Computed values

When unstrained GaAs (cubic, F-43m) is measured, the band gap is 1.42 eV (direct).
Task: estimate the HSE06 result for SC16 GaAs (biaxially strained by +2.25% in the (111) plane).
Answer: theoretical band gap 0.00 eV

Q: What does PBEsol give for kesterite Ag$_{2}$ZnSnTe$_{4}$ (biaxially strained by +2.25% in the (001) plane)?
A: The theoretical band gap is 0.00 eV.

Q: What does r²SCAN give for Hf$_{2}$PtAu (space group #65)?
A: The theoretical band gap is 0.00 eV.

Task: estimate the HISS result for Ga$_{2}$PSb (space group #160) (constrained to the In$_{2}$PSb lattice).
Answer: theoretical band gap 0.00 eV

Q: What does PBEsol give for HfMoV$_{4}$ (space group #216)?
A: The theoretical band gap is 0.00 eV.

Task: estimate the GW (G₀W₀@r2SCAN) result for HfTiSn$_{2}$C$_{4}$ (space group #156).
Answer: theoretical band gap 1.77 eV

Task: estimate the HISS result for SrAlZn2Ga (space group Imm2).
Answer: theoretical band gap 0.00 eV

Measurements on BeS (F-43m) at ambient pressure find a band gap of 5.5 eV.
Task: estimate the HSEsol result for wurtzite BeS (under 4.5 GPa).
Answer: theoretical band gap 4.25 eV

Q: What does HSE06 give for AlSiCN (space group #156) (+3% biaxial (11-20) strain at constant perpendicular cell length)?
A: The theoretical band gap is 4.12 eV.

Q: What does DD-r2SCANH+SOC give for Lu$_{3}$CuO$_{6}$ (space group #2) (uniaxial strain ε = +2% along [100])?
A: The theoretical band gap is 2.29 eV.

Task: estimate the PBEsol result for LaInSi$_{2}$ (space group #164) (biaxially strained by -1.5% in the (11-20) plane).
Answer: theoretical band gap 0.00 eV

Task: estimate the B1WC result for MgCdZnO$_{3}$ (space group #156) (biaxially strained by -0.5% in the (0001) plane).
Answer: theoretical band gap 1.82 eV

Measurements on HfTiO4 (orthorhombic, Pbcn) find an optical gap of 3.42 eV (nanostructure, nanocrystalline sputtered film, allowed indirect transition, optical transmission).
Q: What does HSE06 give for HfTiO$_{4}$ (space group #109)?
A: The theoretical band gap is 4.02 eV.

Task: estimate the rev-vdW-DF2 result for Ca2Ge4AsP3 (space group Pm).
Answer: theoretical band gap 0.00 eV

Task: estimate the r²SCAN result for LuMgTi4Co6 (space group I4/mmm) (remark: doubtful).
Answer: theoretical band gap 0.00 eV

Q: What does LDA give for ZrRhPtPd (space group Pmmm)?
A: The theoretical band gap is 0.00 eV.

Task: estimate the PBEsol result for RuCu$_{5}$ (space group #155).
Answer: theoretical band gap 0.00 eV

When Bi2Pd (I4/mmm) is measured, the band gap is 0 eV (a metal, no gap).
Task: estimate the HSE06 result for Bi2Pd (space group I4/mmm).
Answer: theoretical band gap 0.00 eV

Task: estimate the CAM-B3LYP result for BaSr2MgSi2O8 (space group P-3m1).
Answer: theoretical band gap 9.93 eV

Q: What does MS2 give for TaMoVCrC$_{2}$ (space group #99) (uniaxial strain ∥ [110]: +2%, transverse dimensions constant)?
A: The theoretical band gap is 0.00 eV.

Q: What does GW (G₀W₀@r2SCAN) give for KSeBiS (space group Cm)?
A: The theoretical band gap is 1.55 eV.

In experiments on unstrained NiMoO4 (P2/c), the band gap is 1.7 eV (polycrystal, 295 K, optical reflectance edge).
Q: What does PBEsol+DMFT give for wolframite-type NiMoO4 (space group P2/c) (-1.2% uniaxial strain along [100]) (remark: not the ground state)?
A: The theoretical band gap is 2.66 eV.

Q: What does HSE06 give for Na$_{2}$YScTe$_{4}$ (space group #10)?
A: The theoretical band gap is 1.63 eV.

Task: estimate the PBEsol result for Ca$_{2}$Mg$_{4}$TeS$_{5}$ (space group #12).
Answer: theoretical band gap 1.58 eV

Q: What does HSE06 give for Pd$_{3}$CuZn$_{2}$ (space group #123)?
A: The theoretical band gap is 0.00 eV.

Q: What does DD-PBE0 give for Pb$_{2}$CdSnSe$_{4}$ (space group #160) (uniaxial strain ε = +1.6% along [0001])?
A: The theoretical band gap is 0.56 eV.

Task: estimate the revTPSS result for InGa2BAs4 (space group Pm).
Answer: theoretical band gap 0.00 eV

Task: estimate the r²SCAN result for La2PSe (space group P4/mmm) (on the lattice of La2AsSe).
Answer: theoretical band gap 0.00 eV

Q: What does PBEsol give for GaAl$_{2}$Sb$_{3}$ (space group #44)?
A: The theoretical band gap is 0.73 eV.

Q: What does WC give for Ta4CN3 (space group Cmm2)?
A: The theoretical band gap is 0.00 eV.

Q: What does evGW0@r2SCAN give for Sn$_{2}$Pb$_{2}$S$_{2}$TeSe (space group #6) (uniaxial strain ε = -1.2% along [100])?
A: The theoretical band gap is 1.12 eV.

Task: estimate the HSE06 result for SrTeO$_{4}$ (space group #166).
Answer: theoretical band gap 1.28 eV